Calculations on WSeS (Cm) with rev-vdW-DF2 yield an atomic volume of 19.4 A^3/atom.
Calculations on trigonal CaBi₂O₆ (No. 162) with HSE06 yield an atomic volume of 14.7 A^3/atom.
Calculations on hexagonal Ca₃Ag₃AsSb₂ (No. 189) with r2SCAN yield an atomic volume of 23.9 A^3/atom.
With MACE-MPA-0+D3(BJ) (machine-learned potential), we obtain for rhombohedral RbTbS₂ (No. 166) an atomic volume of 26.9 A^3/atom. As measured, it has a volume of 27.48 Å³/atom (293 K, diffraction).
Calculations on ScNiSi3 (Cmmm) with PBEsol yield an atomic volume of 14.9 A^3/atom.
Calculations on La4SiGeBr4 (P2/m) with MACE-MPA-0+D3(BJ) (machine-learned potential) yield an atomic volume of 33.8 A^3/atom.
Calculations on orthorhombic In₃PAs₂ (No. 44) with SevenNet-0 (machine-learned potential) yield an atomic volume of 28.3 A^3/atom.
With r2SCAN, we obtain for tetragonal B₂NP (No. 115) an atomic volume of 8.6 A^3/atom.
Calculations on tetragonal HfZrZn₂Ga₄ (No. 139) with r²SCAN-L yield an atomic volume of 16.4 A^3/atom.
With r2SCAN, we obtain for hexagonal Ni₃Sn (No. 194) an atomic volume of 12.5 A^3/atom. In the lab, it shows a volume of 12.89 Å³/atom (diffraction).
Calculations on Pt3Ag2Cu2 (P-1) with r2SCAN yield an atomic volume of 14.8 A^3/atom.
With PBEsol, we obtain for tetragonal Ti₄Nb₄Zn (No. 139) an atomic volume of 16.5 A^3/atom.